crystal; space group; system; method; remark; result; experimental value
orthorhombic PdS2; Pbca; -; r²SCANh; -; "lattice constant a 5.457 Å; lattice constant b 5.547 Å; lattice constant c 8.005 Å"; a = 5.46, b = 5.541, c = 7.531 Å (diffraction, on the paper's own axes)
L21 Co2MnSi; -; -; PET-OMat (a learned potential that was trained on PBE), at its own relaxed structure and not DFT's; -; volume 11 Å³ per atom; volume = 11.09 Å³/atom (diffraction)
spinel ZnMn2O4; -; -; LAK; -; spin moment of Mn 3.31 μB; -
Ca4LaO(BO3)3; No. 8; -; revTPSS; -; energy of formation -3.0 eV per atom; -
BaPd(IO3)4; P1; -; DFT-r2SCAN; -; volume 17 Å³ per atom; volume = 16.60 Å³/atom (293 K, diffraction)
elpasolite Cs2NaFeCl6; -; -; B3LYP; -; lattice constant a 10.600 Å; a = 10.278 Å (30 K, neutron powder diffraction)
zinc-blende HgSe; F-43m; -; PBE0; -; "isotropic shear modulus 16.3 GPa; isotropic Young's modulus 44.3 GPa; isotropic Poisson's ratio 0.356; elastic constant C11 63.2 GPa; elastic constant C12 45.2 GPa; elastic constant C13 45.2 GPa"; shear modulus = 14.8 GPa (isotropic average of measured elastic constants), Poisson's ratio = 0.361 (isotropic average of measured elastic constants), C11 = 69 GPa (0 K, 10 MHz ultrasonic pulse-echo), C12 = 51.9 GPa
η-TiNi3; -; -; revTPSS; -; energy of formation -0.5 eV per atom; formation enthalpy = -33.5 kcal/mol (hexagonal, 298 K)
Nb3Br8; No. 166; -; r²SCAN0; in its own antiferromagnetic order; net moment 0.0 μB per atom; -
Zn2P2S6; No. 12; geometry optimized at the r²SCAN+rVV10 level; LC-ωPBE; -; calculated band gap 8.2 eV; optical gap = 3.4 eV
cubic GaMo4S8; -; -; rev-vdW-DF2; -; spin moment of Mo 0.15 μB; -
columbite-(Mn) (MnNb2O6); -; -; B3LYP; -; "lattice constant a 14.518 Å; lattice constant b 5.856 Å; lattice constant c 5.117 Å"; a = 14.424, b = 5.761, c = 5.084 Å (diffraction, on the paper's own axes)